DFT results

ordered HgI$_{1.75}$Br$_{0.25}$ (Pmm2, orthorhombic) was studied in HSE06 hybrid DFT, where its calculated min. direct gap equals 2.01 eV.
Sn$_{2}$OF$_{2}$ (Amm2, orthorhombic) was studied in HSE06+D3, where its calculated min. direct gap equals 2.71 eV, its calculated density equals 5.46 g/cc and its energy relative to the most stable decomposition products equals 130 meV/atom. In the lab, Sn2OF2 (C2/m) shows a density of 5.11 g/cm³ (single crystal, measured density).
Within r2SCAN+rVV10, K2SiSe4 (C2/m) is found to have a calculated min. direct gap of 1.97 eV.
Within HSE06 hybrid DFT, PbFeO(BO$_{3}$) (Pnma, orthorhombic) is found to have a calculated min. direct gap of 3.58 eV and a calculated density of 5.97 g/cc.
Within r2SCAN+U, Ac$_{2}$NiMnO$_{6}$ (I4/mmm, tetragonal) is found to have a calculated min. direct gap of 1.86 eV.
TlLuSe2 (R-3m) was studied in HSEsol, where its calculated min. direct gap equals 2.34 eV, its calculated density equals 8.22 g/cc and its energy relative to the most stable decomposition products equals -65 meV/atom.
Within r2SCAN+rVV10, AuIrTeBr2 (P21/m) is found to have a calculated min. direct gap of 1.55 eV.
MnSnO$_{3}$(OH) (Cc, monoclinic) was studied in r2SCAN+rVV10, where its calculated min. direct gap equals 0.78 eV.
Within r2SCAN meta-GGA, OsSn$_{4}$As$_{4}$ (P1, triclinic) is found to have a calculated min. direct gap of 0.65 eV.
Bi$_{2}$InS$_{4}$Cl (C2/m, monoclinic) was studied in HSE06 hybrid DFT, where its calculated min. direct gap equals 2.41 eV.
KVSe$_{2}$ (R-3m, rhombohedral) was studied in HSE06 hybrid DFT, where its calculated min. direct gap equals 1.74 eV.
Within HSE06 hybrid DFT, FeOsCl$_{8}$ (Immm, orthorhombic) is found to have a calculated min. direct gap of 1.58 eV and a calculated density of 2.92 g/cc.
MgMn$_{2}$O$_{4}$ (Imma, orthorhombic) was studied in r2SCAN+U, where its calculated min. direct gap equals 1.03 eV.
K$_{3}$SbS$_{4}$ (I-43m, cubic) was studied in DFT (PBE), where its calculated min. direct gap equals 2.27 eV.
Within HSE06 hybrid DFT, Ag$_{2}$InGaTe$_{4}$ (I-4, tetragonal) is found to have a calculated min. direct gap of 1.10 eV, a calculated density of 5.81 g/cc and an energy relative to the most stable decomposition products of 1 meV/atom. In the lab, AgGa0.5In0.5Te2 (alloy, I-42d) shows a band gap of 1.12 eV (film, 295 K, optical absorption edge).
BaPtO3 (C2/m, No. 12) was studied in HSE06 hybrid DFT, where its calculated min. direct gap equals 3.75 eV.
CrF$_{3}$ (P4$_{2}$/mnm, tetragonal) was studied in r2SCAN+U, where its calculated min. direct gap equals 3.60 eV.
TlBaI$_{3}$ (R-3, rhombohedral) was studied in HSEsol, where its calculated min. direct gap equals 4.14 eV, its calculated density equals 4.80 g/cc and its energy relative to the most stable decomposition products equals 50 meV/atom.
Within HSE06 hybrid DFT, C$_{4}$S$_{6}$ (P-1, triclinic) is found to have a calculated min. direct gap of 1.64 eV.
KLiPdS$_{2}$ (C2/m, monoclinic) was studied in HSE06 hybrid DFT, where its calculated min. direct gap equals 2.29 eV.
Within HSE06 hybrid DFT, SrThO$_{3}$ (Pnma, orthorhombic) is found to have a calculated min. direct gap of 5.49 eV.
Within DFT (PBE), CsGeF$_{3}$ (R3m, rhombohedral) is found to have a calculated min. direct gap of 3.96 eV.
SrCaSi (Pnma, orthorhombic) was studied in LAK, where its calculated min. direct gap equals 0.85 eV.
Li2BeSnSe4 (Pc) was studied in HSE06 hybrid DFT, where its calculated min. direct gap equals 2.76 eV.
Rb3PS4 (Pnma) was studied in HSEsol, where its calculated min. direct gap equals 4.03 eV, its calculated density equals 2.96 g/cc and its energy relative to the most stable decomposition products equals -71 meV/atom.
Within r2SCAN meta-GGA, Sc$_{2}$Hf$_{5}$O$_{13}$ (P1, triclinic) is found to have a calculated min. direct gap of 4.93 eV.
delafossite AgCrO$_{2}$ was studied in r2SCAN meta-GGA, where its calculated min. direct gap equals 1.77 eV. As measured, AgCrO2 (R-3m) has a smallest direct gap of 2.9 eV (powder, diffuse reflectance).
Within HSEsol, Sr$_{2}$PI (R-3m, rhombohedral) is found to have a calculated min. direct gap of 2.32 eV, a calculated density of 4.11 g/cc and an energy relative to the most stable decomposition products of -71 meV/atom.
Within HSE06 hybrid DFT, CdAs (P42/mnm) is found to have a calculated min. direct gap of 0.52 eV.
Within HSE06 hybrid DFT, MgSO$_{4}$ (I-4, tetragonal) is found to have a calculated min. direct gap of 7.48 eV.
Hf(SeO$_{3}$)$_{2}$ (Pnnm, orthorhombic) was studied in HSE06 hybrid DFT, where its calculated min. direct gap equals 5.77 eV.
Within HSE06 hybrid DFT, BaCl2·2H2O (P4/nmm) is found to have a calculated min. direct gap of 6.23 eV.